First-principles data

[HSE06] rock-salt MgS: calculated electronic band gap = 3.81 eV
[HSE06] Zn3P2S8 in P-4n2, No. 118, based on the r2SCAN crystal structure: calculated electronic band gap = 3.46 eV [experimental value: band gap 3.12 eV (optical)]
[evGW0] c-Zr3N4 in I-43d, on the r2SCAN structure: calculated electronic band gap = 1.50 eV [experimental value: band gap 1.6 eV (cubic Th3P4 type, direct; spectroscopy combined with theory, soft X-ray spectroscopy)]
[B3LYP] NdB6 in Pm-3m, No. 221 (remark: 4f levels left out): calculated electronic band gap = 0.00 eV
[HSE06] scheelite WSrO4 in I41/a, No. 88, based on the r2SCAN crystal structure: calculated electronic band gap = 6.07 eV
[PBE0] Ba2Cu3O4Cl2 in I4/mmm: calculated electronic band gap = 2.86 eV
[G0W0@r²SCAN] cubic SnCs2Br6, geometry optimized at the r²SCAN+rVV10 level: calculated electronic band gap = 3.65 eV
[HSEsol] CdDyCsSe3 in Cmcm, No. 63 (remark: 4f levels left out): calculated electronic band gap = 3.04 eV [experimental value: band gap 2.51 eV (single crystal, (001) face)]